Formula  Symmetry  experimental value  Method  V/N [Å³/atom]
Cs3ScO3  C2/m  -  DFT-r2SCAN  25.0
Pd2ZrSn  Fm-3m  -  DFT-r2SCAN  17.9
LiMg2MnO4  Cmce  -  DFT-PBE  9.4
C49 TiSi2  -  TiSi2 (Fddd): volume = 14.14 Å³/atom (diffraction)  DFT-PBE  14.3
MgNi  P4/mmm  -  DFT-r2SCAN  13.7
Ac2TiSeS4  P2_1  -  r2SCAN+rVV10  23.9
CsCoO2  I-42d  -  DFT-HSE06  18.0
NaTi2S4  R-3m  -  DFT-r2SCAN  19.1
RbZnAuS2  Cmme  -  r2SCAN+rVV10  24.4
DyCuF6  I4/m  -  DFT-r2SCAN  15.8
TlLaOS2  P4/nmm  -  r2SCANh  21.7
Fe7B3  P6_3mc  -  DFT-PBE  9.4
Ca3Ni9Zn4Al2  Cmmm  -  DFT-r2SCAN  14.7
SrCa2Br6  Pbcn  -  r2SCAN+rVV10  33.4
TiNiCu  I4mm  -  DFT-r2SCAN  12.6
Sr2ZrGeO6  R32  -  DFT-r2SCAN  12.5